DFT results

Q: What does MEAM (force field) give for hcp Cu (+2.25% isotropic strain within the (10-10) plane)?
A: The volume is 12.1 Å³/atom.
Measurements on unstrained Cu (Fm-3m) find a volume of 11.83 Å³/atom (diffraction).

Task: estimate the DFT-r2SCAN result for tetragonal Ga3 W2 (P4/m, tetragonal).
Answer: volume 15.2 Å³/atom

Q: What does DFT-PBE give for orthorhombic Si4 Ti1 W2 Zr1 (Pmm2, orthorhombic) (+1% isotropic strain within the (100) plane)?
A: The volume is 16.0 Å³/atom.

Task: estimate the PBE+D3(BJ) result for WSnS4 (P-6m2) (-2.4% biaxial strain in the (0001) plane).
Answer: volume 18.7 Å³/atom

Q: What does DFT-PBE give for tetragonal Co1 Fe2 Pd1 (P4/mmm, tetragonal)?
A: The volume is 12.7 Å³/atom.

Task: estimate the DFT-PBE result for rhombohedral C1 Cr2 N1 (R-3m, rhombohedral) (spin polarization neglected).
Answer: volume 8.4 Å³/atom

Task: estimate the SCAN result for wurtzite CdS.
Answer: volume 25.1 Å³/atom
When it is measured, the volume is 25.12 Å³/atom (diffraction).

Q: What does DFT-PBEsol give for orthorhombic Ag1 In1 O1 (Cmme, orthorhombic) (P = 15 GPa)?
A: The volume is 15.1 Å³/atom.